Simulation summary

vdW-DF-cx predicts that 1T-PtS2 has a formation energy of -0.41 eV/atom. Experiment gives it a formation enthalpy of -108.8 kJ/mol.
RPBE gives pyrite-type MnTe2 (space group Pa-3) a formation energy of -0.15 eV/atom. Experimentally, it has a formation enthalpy of -30 kcal/mol, or -0.434 eV/atom (298 K).
LDA gives TmPO4 (space group I41/amd) a formation energy of -3.45 eV/atom. Experimentally, TmPO4 (I41/amd) has a formation enthalpy of -1965 kJ/mol (powder, 298.15 K, oxide-melt solution calorimetry).
HSE06 gives delafossite CuInO2 (space group R-3m) a formation energy of -1.22 eV/atom.
rev-vdW-DF2 gives orthorhombic Mo2C a formation energy of -0.17 eV/atom. Experiment gives Mo2C (Pbcn) a formation enthalpy of -52.3 kJ/mol (orthorhombic, 298 K).
PBE0 gives rocksalt RbCl a formation energy of -2.09 eV/atom. Experiment gives it a formation enthalpy of -2.256 eV/atom (B1, 298.15 K).
SCAN predicts that alpha-MoSi2 (space group I4/mmm) has a formation energy of -0.46 eV/atom. When it is measured, the formation enthalpy is -31.48 kcal/mol (298 K).
r²SCAN+rVV10 predicts that NaB15 (space group Imma) has a formation energy of -0.07 eV/atom.
BLYP predicts that NbSe3 (space group P21/m, No. 11) (remark: it relaxed far from the starting structure) has a formation energy of -0.62 eV/atom.
rVV10 gives KInS2 (space group C2/c, No. 15) a formation energy of -1.00 eV/atom.
AM05 predicts that Rb3Nb2AsSe11 (space group Cc, No. 9) has a formation energy of -0.73 eV/atom.
r²SCAN+D3 predicts that rhombohedral SbI3 (space group R-3) has a formation energy of -0.37 eV/atom. Experimentally, SbI3 (R-3) has a formation enthalpy of -23 kcal/mol, or -0.249 eV/atom (BiI3 type, 298 K).
PET-OMATPES (a learned potential that was trained on r²SCAN), at its own relaxed structure and not DFT's gives B2 YCu a formation energy of -0.24 eV/atom. In the lab, it shows a formation enthalpy of -39 kJ/mol, or -0.2 eV/atom.
r²SCAN+rVV10, corrected for spin-orbit coupling gives tetragonal scheelite BiVO4 a formation energy of -2.08 eV/atom.
r2SCAN gives InNbO4 (space group P2/c, No. 13) a formation energy of -2.51 eV/atom.
PBE0 predicts that CrB-type YSi (space group Cmcm, No. 63) has a formation energy of -0.91 eV/atom. When it is measured, the formation enthalpy is -135 kJ/mol (298 K).
BEEF-vdW predicts that Ba4B11O20F (space group Cmc21, No. 36) has a formation energy of -2.71 eV/atom.
vdW-DF2 predicts that LiCrGe2O6 (space group P21/c) has a formation energy of -1.98 eV/atom.
rVV10 gives LuCoC2 (space group Amm2) a formation energy of -0.30 eV/atom.
r²SCAN0 predicts that Bi2Fe4O9 (space group Pbam, No. 55) has a formation energy of -1.78 eV/atom.
AM05 predicts that rocksalt TaN has a formation energy of -0.96 eV/atom. When TaN (phase not stated) is measured, the formation enthalpy is -252.3 kJ/mol (298 K).
r²SCAN+D3 gives L12 ScRh3 a formation energy of -0.66 eV/atom. When ScRh3 (Pm-3m) is measured, the formation enthalpy is -206.8 kJ/mol, or -0.5358 eV/atom (powder, direct synthesis calorimetry).
r2SCAN gives LiN3 (space group C2/m, No. 12) a formation energy of -0.17 eV/atom. In experiments on it, the formation enthalpy is 10.8 kJ/mol, or 0.028 eV/atom (298 K).
PBE+D3 predicts that hexagonal LaBr3 has a formation energy of -2.05 eV/atom. As measured, it has a formation enthalpy of -907.3 kJ/mol (powder, 298.15 K, solution calorimetry in HCl).
r²SCAN+D4 predicts that kagome Fe3Sn2 has a formation energy of 0.05 eV/atom.
vdW-DF-cx predicts that CrCl2 (space group Pnnm, No. 58) has a formation energy of -1.05 eV/atom. Experimentally, it has a formation enthalpy of -395.4 kJ/mol, or -1.366 eV/atom (orthorhombic, 298 K).
r²SCAN+U, corrected for spin-orbit coupling gives Ni3TeO6 (space group R3, No. 146) a formation energy of -1.26 eV/atom. When it is measured, the formation enthalpy is -1265 kJ/mol (powder, 298 K, transpiration vapour pressure).
LDA gives KCu4AsS4 (space group P21, No. 4) a formation energy of -0.42 eV/atom.
r²SCAN+D3 gives α-TeO2 (space group P41212) a formation energy of -1.09 eV/atom. Experimentally, it has a formation enthalpy of -323.3 kJ/mol, or -1.117 eV/atom (298 K, Barin thermochemical tables).
RPBE predicts that Cu2ZnGeSe4 (space group I-4) has a formation energy of -0.33 eV/atom.
HSE06 gives Ba3NiTa2O9 (space group P-3m1, No. 164) a formation energy of -2.93 eV/atom.
PBE gives spinel ZnCo2O4 a formation energy of -1.20 eV/atom.